- PbTi2SnO6 [P4mm]: PBEsol orientationally averaged effective hole mass (harmonic average) 0.454 m_0
- Pt2Co4PdCu [P2/m]: WC net magnetic moment μ 0.99 μ_B/atom
- ZnTh2 [I4/mcm]: r2SCAN+SOC density of states within about 0.2 eV of the Fermi energy 0.966 states/eV per atom
- Ti [P6/mmm]: GFN1-xTB (tight binding) (remark: without LO-TO splitting) maximum zone-center phonon frequency (no LO-TO splitting) 279 cm^-1
- SnSi4C5 [I-4m2], +0.75% biaxial strain in the (100) plane: PBE ΔE vs. the undeformed cell 1.846 meV/atom, ⟨σ∥⟩ (tension positive) 3.481 GPa
- BYNO [P4/mmm]: MACE-MPA-0+D3(BJ) (machine-learned potential) Hill-averaged shear modulus GH 74.99 GPa, polycrystalline Young's modulus (Hill) 189.2 GPa, C11 233.1 GPa, C12 100.3 GPa, C13 67.78 GPa, C33 250.1 GPa [experimental value: Ba2YNbO6 (Fm-3m): Young's modulus = 217 GPa (nanoindentation)]
- Na3F2Cl [C2/m]: r2SCAN mean atomic volume 15.5 Å³/atom
- ZnMgO2 [P3m1], +2% uniaxial strain along [0001], other dimensions held: HSE06@PBE calculated smallest valence-to-conduction band gap at the same k-point 3.309 eV [experimental value: ZnMgO2 (alloy, P63mc): band gap = 4.5 eV (film)]
- TiSn2Ba3O9 [P4/mmm]: MACE-MPA-0 (machine-learned potential) Hill-averaged shear modulus GH 87.42 GPa, polycrystalline Young's modulus (Hill) 217.3 GPa, C11 251.4 GPa, C12 82.65 GPa, C13 84.82 GPa, C33 260.8 GPa
- NbTaAg2O6 [R3], at 6 GPa: PBEsol unit cell dimension a 5.421 angstrom, c 13.68 angstrom, crystallographic density Dx 8.381 g/cm^3, average distance from each atom to its closest neighbor 2.038 angstrom, ⟨d⟩ from the Ag site to its 3 NNs 2.307 angstrom
- B2NP [R3m], -1% biaxial strain in the (0001) plane: PET-MAD-S 1.6 (machine-learned potential) lowest optical-branch frequency at the BZ center (negative for an imaginary mode) 308.1 cm^-1
- MoBiLiO6 [Imma]: PBEsol mean atomic volume 15.8 Å³/atom
- eta-InCu2, at 6 GPa: PBE density of states within about 0.2 eV of the Fermi energy 0.180 states/eV per atom
- ZnHg2CdTe4 [Pmm2], -1.2% uniaxial strain along [001]: r2SCAN unit cell dimension a 4.580 angstrom, unit-cell edge length b 9.183 angstrom, c 6.371 angstrom, crystallographic density Dx 6.751 g/cm^3, average distance from each atom to its closest neighbor 2.743 angstrom, shortest Hg–X distance (X in the first shell) 2.831 angstrom
- Ge2BiSbTeSe4 [Cm], -3.6% biaxial strain in the (100) plane: HSE06@PBE calculated smallest valence-to-conduction band gap at the same k-point 0.423 eV
- Be2PI [P3m1], on the lattice of Be2AsI: HSE06 calculated bandgap energy 2.45 eV